| Compound | Symmetry | Method | V/N [Å3/atom] | experiment |
|---|---|---|---|---|
| Ti2AgH2 | I4/mmm | DFT-PBE | 11 | - |
| OsRu₃Si₄ | R3̄m | DFT (r2SCAN) | 12 | - |
| Ag₂Li₇As₃ | Imm2 | hybrid DFT (HSE06) | 15 | - |
| NbLi₃O₄ | C2/m | r2SCAN+rVV10 | 11 | NbLi3O4 (I23): volume = 9.36 Å³/atom (diffraction) |
| Rh2Pt | Pnma | DFT (r2SCAN) | 14 | - |
| Zn₄NiLu | P6̄m2 | DFT (r2SCAN) | 15 | - |
| ThCr2Si2-type BaRh2As2 | I4/mmm | DFT (r2SCAN) | 21 | - |
| Sn₁₂Be₄Pd₁₃Hf₁₃ | R3 | DFT (r2SCAN) | 20 | - |